First-principles data

formula; symmetry; case; theory; remark; result; experimental value
Ga2O3; Pbcn; +0.5% biaxial strain in the (010) plane; DSH; -; calculated min. direct gap 5.589 eV; unstrained Ga2O3 (β, C2/m): smallest direct gap = 4.9 eV (ARPES)
Rb2H2S; C2/c; -; evGW0@r2SCAN; -; calculated min. direct gap 5.859 eV; -
Li-Zr-Pt-Ga compound LiZrPtGa; F-43m, No. 216; +1.5% (001) biaxial strain; hybrid DFT (HSE06); -; calculated min. direct gap 2.276 eV; -
BeCd3Te4; I-42m; -; hybrid DFT (HSE06); -; calculated min. direct gap 1.995 eV; -
Cs3RbAu2P2 (cesium rubidium gold phosphide); Pm, No. 6; -; hybrid DFT (HSE06); -; "calculated min. direct gap 1.391 eV; harmonic average of the effective mass of holes over crystal directions 0.988 mₑ; G_H 5.29 GPa; E_VRH 14.43 GPa; ν_VRH 0.364; longitudinal sound speed in the polycrystalline material 2.104 km/s"; -
NaAuSe (sodium gold selenide); F-43m, No. 216; constrained to the NaAgSe lattice; PBEsol+SOC; doubtful: the gap is so narrow that the bands may be crossed or inverted; calculated min. direct gap 0.039 eV; -
Sn2Si3; Cm; -; HSE12s; -; calculated min. direct gap 0.393 eV; -
K2CdGeS4; I-4, No. 82; constrained to the K2CdGeSe4 lattice; hybrid DFT (HSE06); -; calculated min. direct gap 3.014 eV; -
LiLuC (lithium lutetium carbide); F-43m, No. 216; -; DFT (PBEsol); -; calculated min. direct gap 0.728 eV; -
Ag2InGaSe2Te2; C2; -; r2SCAN+rVV10; -; calculated min. direct gap 0.645 eV; -
orthorhombic tridymite (SiO2); C2221; at 1.5 GPa; hybrid DFT (HSE06); -; calculated min. direct gap 7.577 eV; SiO2 (P42/mnm) at ambient pressure: optical gap = 8.75 eV (single crystal, 290 K, optical absorption threshold)
Al6PAs2Sb3; P3m1, No. 156; -; DFT (LDA); -; calculated min. direct gap 0.267 eV; -
6H-SiC; P6_3mc, No. 186; (0001)-plane biaxial strain: +2.4%, cell clamped out of plane; DFT (LDA); -; calculated min. direct gap 3.150 eV; unstrained SiC (3C, F-43m): smallest direct gap = 6.0 eV (298 K)
BaAl2ZrO6; P-3m1; on the lattice of PbAl2ZrO6; r2SCAN+rVV10; -; calculated min. direct gap 2.717 eV; -
Mg2PbHg3Se3Te3; Cm, No. 8; -; hybrid DFT (HSE06); -; calculated min. direct gap 1.250 eV; -
Al2AsSb; R3m, No. 160; [0001] axis strained by +3%, remaining dimensions unchanged; DFT (LDA); -; calculated min. direct gap 0.177 eV; -
LaSe2 (lanthanum selenide); Immm, No. 71; (010)-plane biaxial strain: +2.25%, cell clamped out of plane; DFT (r2SCAN); -; calculated min. direct gap 1.756 eV; -
1T-HfSe2; P-3m1; +1% uniaxial strain along [0001], other dimensions held; HSE06+D3(BJ); -; calculated min. direct gap 2.244 eV; unstrained HfSe2 (1T, P-3m1): smallest direct gap = 2.02 eV (reflectivity)
LiTaIrIn; F-43m; -; SCAN; -; calculated min. direct gap 1.637 eV; -
CaMgS2 (calcium magnesium sulfide); P4/mmm, No. 123; +2.4% (001) biaxial strain; LC-ωPBE; -; calculated min. direct gap 8.073 eV; -
LaTlSe2 (lanthanum thallium selenide); P6_3/mmc, No. 194; -; hybrid DFT (HSE06); -; calculated min. direct gap 2.942 eV; -
Cd3Zn2Se2Te3; R3m, No. 160; (0001)-plane biaxial strain: +1.5%, cell clamped out of plane; hybrid DFT (HSE06); -; "calculated min. direct gap 1.182 eV; total energy per atom referenced to zero strain 4.452 meV/atom; ⟨σ_∥⟩ (tension positive) 1.524 GPa"; -
Cd3MgSe3Te; P3m1, No. 156; -; M05; -; calculated min. direct gap 2.635 eV; -
ScGaN2 (scandium gallium nitride); Cm, No. 8; -2% [010] uniaxial strain; DFT (LDA); -; calculated min. direct gap 2.032 eV; -